DFT results

Within DFT (PBEsol), α-GeTe (space group R3m) (-0.8% biaxial strain in the (0001) plane) is found to have an average volume per atom of 26.0 Å3/atom. Experiment gives unstrained GeTe (Fm-3m) a volume of 27.16 Å³/atom (diffraction).
Within PET-OMat-S (machine-learned potential), K₂CdSe₂O₆ (space group R-3m) is found to have an average volume per atom of 17.1 Å3/atom. When it is measured, the volume is 16.14 Å³/atom (298 K, diffraction).
Within DFT-LDA, wurtzite AlSb (biaxially strained by -4.5% in the (0001) plane) is found to have an average volume per atom of 26.5 Å3/atom. Experimentally, unstrained AlSb (F-43m) has a volume of 28.86 Å³/atom (diffraction).
Within rev-vdW-DF2, willemite-II Si₃N₄ (space group I-43d) is found to have an average volume per atom of 9.7 Å3/atom. As measured, Si3N4 (P63/m) has a volume of 10.39 Å³/atom (200 K, diffraction).
body-centered tetragonal Sn (space group I4/mmm) (biaxially strained by -1.2% in the (110) plane) was studied in r2SCAN meta-GGA, where its average volume per atom equals 27.0 Å3/atom. In the lab, unstrained Sn (I4/mmm) shows a volume of 29.51 Å³/atom (diffraction).
2H-GaSb was studied in PBE+D3, where its average volume per atom equals 29.6 Å3/atom.
the zirconium titanium vanadium oxide ZrTiV₂O₈ (space group Cm) was studied in DFT (PBEsol), where its average volume per atom equals 12.2 Å3/atom.
Within r2SCAN meta-GGA, the gold germanide Au₃Ge (space group Fm-3m) (under an applied pressure of 10 GPa) is found to have an average volume per atom of 16.7 Å3/atom.
GaAlP2 (space group Pmn21) (+1.5% biaxial strain in the (001) plane) was studied in DFT (PBE), where its average volume per atom equals 21.4 Å3/atom.
Within DFT (PBEsol), the Hf-Zr-W-Mo compound HfZrWMo₃ (space group R3m) (biaxially strained by -1.5% in the (0001) plane) is found to have an average volume per atom of 17.5 Å3/atom.
kochkarite (PbBi₄Te₇) (uniaxial [11-20] strain of +0.8%) was studied in PBE+D3(BJ), where its average volume per atom equals 33.7 Å3/atom.
InAlAsSb (space group P3m1) (+1.5% biaxial strain in the (10-10) plane) was studied in r²SCAN+D4, where its average volume per atom equals 29.2 Å3/atom.
Ti2CoAl3 (space group P4mm) (at 7.5 GPa) was studied in DFT (PBEsol), where its average volume per atom equals 13.7 Å3/atom.
the lanthanum yttrium aluminum oxide LaYAl₂O₆ (space group R32) (uniaxial [0001] strain of +1%) was studied in SevenNet-l3i5+D3(BJ) (machine-learned potential), where its average volume per atom equals 10.7 Å3/atom.
Cu (space group Fm-3m) was studied in PBEsol+SOC, where its average volume per atom equals 11.4 Å3/atom. Experiment gives Cu (Fm-3m) a volume of 11.58 Å³/atom (diffraction).
Si₂GeSb₄ (space group P2₁/m) was studied in DFT (PBE), where its average volume per atom equals 33.0 Å3/atom.
tetragonal Sr₃Ru₂O₇ (uniaxial [110] strain of -1.5%) was studied in SevenNet-0 (machine-learned potential), where its average volume per atom equals 13.5 Å3/atom. In the lab, unstrained Sr3Ru2O7 (I4/mmm) shows a volume of 12.96 Å³/atom (diffraction).
the Eu-Bi compound EuBi₃ (space group P4/mmm) (biaxially strained by -1.5% in the (001) plane) was studied in PET-OMat-S (machine-learned potential), where its average volume per atom equals 31.4 Å3/atom.
Ga2PAs (space group P3m1) was studied in GFN1-xTB (tight binding), where its average volume per atom equals 23.2 Å3/atom.
MnCoGeSi (space group P2₁) (biaxially strained by +2% in the (001) plane) was studied in MACE-MPA-0 (machine-learned potential), where its average volume per atom equals 12.2 Å3/atom.
GaBP2 (space group R3m) was studied in PET-MAD-S 1.6 (machine-learned potential), where its average volume per atom equals 15.7 Å3/atom.
InBiGaAlSb₄ (space group Aem2) (biaxially strained by -2% in the (100) plane) was studied in r2SCAN meta-GGA, where its average volume per atom equals 33.6 Å3/atom.
Within DFT (PBEsol), the Mn-Fe-Co-Ni compound MnFeCo₄Ni₂ (space group P3m1) (biaxially strained by -1% in the (0001) plane) is found to have an average volume per atom of 10.2 Å3/atom.
Within PET-OMat-S (machine-learned potential), Cd2SnGeAs4 (space group I-4) is found to have an average volume per atom of 28.0 Å3/atom.